DFT results

Crystal & Space group & Functional & Result & expt. \\
\hline
Sr$_2$AgBi & Fm-3m & r2SCAN+rVV10 & hydrostatic pressure coefficient of the energy gap -28.5 meV/GPa; calculated band gap volume deformation potential 1.02 eV; calculated change in the smallest direct energy gap per unit volumetric strain -1.16 eV; bulk modulus 35.9 GPa & - \\
TaICl$_3$ & Immm & r2SCAN+rVV10 & m$_h$* (∥ a) 4.2 mₑ; hole effective mass along c 30 mₑ & - \\
NiBr$_2$ & R-3m & r2SCAN+U+rVV10 & mean-field ordering temperature 66 K; Θ$_{CW}$ 44 K & Curie-Weiss temperature 51 K (along c, from the magnetic susceptibility, on a single crystal) \\
Rb$_2$SrPa$_2$O$_7$ & I4/mmm & DFT-r2SCAN & average volume per atom 18.4 Å³/atom & - \\
Ta$_2$MnPd$_9$ & P4/mmm & DFT-r2SCAN & V$_{zz}$(Mn) 0.95 ×10²¹ V/m²; manganese electric field gradient (EFG) asymmetry parameter 0.03; magnitude of the Mn quadrupole coupling constant 7.59 MHz; maximum manganese nuclear quadrupole resonance (NQR) frequency 2.28 MHz & - \\
Na$_2$Co$_3$O$_6$ & C2/m & DFT-HSE06 & calculated bandgap 2.79 eV & - \\
SiPF & P3m1 & r2SCAN + spin-orbit coupling & valence-band spin splitting Δ$_v$ 8 meV; CB spin splitting 0.00 meV & - \\
C15H14ClN3O5 & P-1 & r2SCAN+rVV10 & smallest carbon–carbon separation d$_{min}$ 1.38 angstrom; minimum carbon–chlorine bond distance d$_{min}$ 1.73 angstrom & - \\
BaCa$_2$Pt$_9$ & R-3m & DFT-r2SCAN & formation enthalpy -0.80 eV/atom & - \\
C$_{17}$H$_{14}$CoN$_2$O$_4$ & P-1 & r2SCAN+rVV10 & bulk elastic modulus 20 GPa & - \\
Hf3CP2 & P-3m1 & DFT-r2SCAN & unscreened free-carrier plasma energy ħω_p 5.11 eV; unscreened plasma energy (minimum over polarisation directions) 4.83 eV; lowest plasmon energy ħω_pl 19.93 eV; solar absorptance of an opaque sample 45 %; T$_{vis}$ of a 10 nm film 45 %; spectral width of the indefinite-permittivity range 0.00 eV & - \\
CdSb$_6$S$_8$I$_4$ & P-1 & r2SCAN+rVV10 & electron effective mass 0.33 mₑ & - \\
Pd$_2$TaIn & P4/mmm & DFT-r2SCAN & spectral width of the indefinite-permittivity range 0.00 eV; absorptive part ε$_2$ of the interband dielectric function averaged from 800 to 2500 nm 27 & - \\
La$_2$Al$_2$Sn & Cmcm & DFT-r2SCAN & Bader volume averaged over La sites 26.3 Å3; Bader volume averaged over Al sites 24.0 Å3; Bader volume averaged over Sn sites 40.1 Å3 & - \\
YZrGa & I4/mmm & DFT-r2SCAN & spin polarization at the Fermi level -7 % & - \\
Li2FePuO6 & R3 & DFT-HSE06 & calculated bandgap 2.27 eV & - \\
Cu$_2$AlSe$_2$S & Cc & DFT-r2SCAN & V$_{zz}$(Al) -1.11 ×10²¹ V/m²; aluminum electric field gradient (EFG) asymmetry parameter 0.58; magnitude of the Al quadrupole coupling constant 3.94 MHz; maximum aluminum nuclear quadrupole resonance (NQR) frequency 1.12 MHz; V$_{zz}$(S) 1.57 ×10²¹ V/m²; sulfur electric field gradient (EFG) asymmetry parameter 0.82 & - \\
ScZrCoZn & P4mm & DFT-r2SCAN & average volume per atom 17.3 Å³/atom & - \\
HgHfGeO$_5$ & C2/c & r2SCAN + spin-orbit coupling & valence-band spin splitting Δ$_v$ 0.00 meV; valence-band spin-splitting coefficient α 0.00 eV Å; CB spin splitting 0.00 meV; conduction-band spin-splitting coefficient α 0.00 eV Å & - \\
NaYCdF$_6$ & P3 & DFT-r2SCAN & average volume per atom 12.0 Å³/atom & - \\
LaY$_3$ & Cmcm & DFT-r2SCAN & C$_{44}$ 21.5 GPa; C$_{55}$ 20.1 GPa; C$_{66}$ 23.4 GPa & - \\
Ba$_2$Pd$_6$AlSn & C2/m & DFT-r2SCAN & ħω_p 3.01 eV; Fermi-surface rms average of v$_F$ 4.69 ×10⁵ m/s; ρ$_0$ × λ 28.2 ×10⁻¹⁶ Ω m²; minimum unscreened plasma frequency 2.52 eV; maximum Drude plasma frequency 3.36 eV; ρ$_{0λ}$ along the best axis 23.3 ×10⁻¹⁶ Ω m² & - \\
Mg3PdAu2 & P4/mmm & DFT-r2SCAN & formation enthalpy -0.65 eV/atom & - \\
Hf$_3$NiAu$_2$Al$_3$ & P-62m & DFT-r2SCAN & Hf 5d orbital occupancy per atom 3.1; hafnium 5d band centre (filled states only, Fermi level at zero) -2.55 eV; Ni 3d orbital occupancy per atom 8.8; nickel 3d band centre (filled states only, Fermi level at zero) -2.59 eV; Au 5d orbital occupancy per atom 9.4; gold 5d band centre (filled states only, Fermi level at zero) -5.98 eV & - \\